Calculated properties

Within DFT (r2SCAN), W6Fe6C [Fd-3m] is found to have a net moment of 1.1 μB/atom. KNaTe [Pnma] was studied in HSE06+D3, where its volume equals 31 Å³/atom. In the lab, it shows a volume of 33.78 Å³/atom (diffraction). Within HSE06+D3, ordered Hg0.8Cd0.2S [P3m1] is found to have a theoretical least direct gap of 0.70 eV, a theoretical band gap with spin-orbit coupling of 0.67 eV, a density of 7.18 g/cm³ and an energy above competing phases of 10 meV/atom. PbTi7O16 [P1] was studied in r²SCANh, where its volume equals 11 Å³/atom. Within the study of doping limits (r²SCAN, against HSE06's band edges), CuAu-I ordered InGaAs2 [P-4m2] is found to have a n-type doping limit below the conduction-band bottom of -0.91 eV and a p-type doping limit above the valence-band top of -0.66 eV. HgC3N2H6Cl2 [Fddd] was studied in hybrid DFT (HSE06), where its theoretical least direct gap equals 3.78 eV and its theoretical band gap with spin-orbit coupling equals 3.73 eV. barium cadmium vanadium oxide (BaCd2V2O8) [P-3] was studied in r²SCAN+U, where its energy of formation equals -2.3 eV/atom. Within DFT (r2SCAN), intermetallic LaNiGa [Pnma] is found to have a bulk modulus of 76 GPa. The (001) surface of Lu2Fe2P2N [C2/m] was studied in DFT (r2SCAN), where its work function equals 3.9 eV. lithium copper sulfide (Li2Cu4S3) [C2/m] was studied in hybrid DFT (HSE06), where its theoretical least direct gap equals 0.95 eV. LiYW2O8 [P2/c] was studied in DD-r²SCANH with spin-orbit coupling, where its excess of the least direct gap over the band gap by DD-r2SCANH equals 0.11 eV. Within DFT (r2SCAN), intermetallic Fe7Ga3(0001) [R-3m] (slab: large) is found to have an adsorption energy of COOH by r2SCAN of -1.11 eV, an adsorption energy of HCOO by r2SCAN of -2.36 eV and an adsorption energy of COOH less that of HCOO by r2SCAN of 1.251 eV. Within r²SCAN+D4, AsTe2 [C2/m] is found to have an exfoliation energy of 16.0 meV/Å². Within hybrid DFT (HSE06), HgGa4P4Se [R3m] is found to have a theoretical least direct gap of 1.63 eV and a theoretical band gap with spin-orbit coupling of 1.51 eV. Within DFT (r2SCAN), the (111) surface of Hf8C2O [C2/m] is found to have a surface energy of 2.1 J/m2. silver zinc gallium selenide (AgZn2GaSe4) [I-42m] was studied in hybrid DFT (HSE06), where its net moment equals 0.0 μB/atom.